SnC (Pnnm) was studied in DFT (PBE) (remark: doubtful: it includes the strain energy of another functional's geometry), where its ΔE_f equals 0.82 eV per atom.
Within DFT (r2SCAN), ordered Tl3Ta0.5Nb0.5Se4 (P-43m) (remark: doubtful: it includes the strain energy of another functional's geometry) is found to have a ΔE_f of -0.71 eV per atom.
In the lab, NbSn0.3333 (alloy, Pm-3n) shows a formation enthalpy of -21.59 kJ/mol (298 K, Knudsen effusion mass spectrometry at high temperature). cubic Nb3Sn was studied in PET-OMat-S (machine-learned potential), where its ΔE_f equals -0.18 eV per atom.
Zn3STe2 (I-4m2) was studied in SevenNet-l3i5 (machine-learned potential), where its ΔE_f equals -0.55 eV per atom.